Calculated properties

TaNb2B6 (space group R-3m) by DFT (PBE) (remark: doubtful) -> DOS within ~0.4 eV of E_F 0.329 states/eV per atom
ZrInN2 (space group P4/mmm), 1 + 1 superlattice by DFT (PBEsol) -> DOS within ~0.4 eV of E_F 0.284 states/eV per atom, intraband plasma frequency ω_p (isotropic average) 6.264 eV, ω_p (basal plane) 6.658 eV, Drude ħω_p (c-axis component) 5.390 eV, ρ_0λ averaged over transport directions 10.52 10⁻¹⁶ Ω m², basal-plane ρλ 9.672 10⁻¹⁶ Ω m²
ordered Zr0.25Ti0.75N (space group Pm-3m) by DFT (PBE) -> DOS within ~0.4 eV of E_F 0.435 states/eV per atom, TiN–ZrN mixing energy (Fm-3m endmembers as reference) 56.91 meV per atom
rock-salt TaC (space group Fm-3m) by DFT (LDA) -> DOS within ~0.4 eV of E_F 0.313 states/eV per atom, intraband plasma frequency ω_p (isotropic average) 8.234 eV, ρ_0λ averaged over transport directions 6.968 10⁻¹⁶ Ω m² [expt.: plasma energy 7.9 eV (fit to optical phase data)]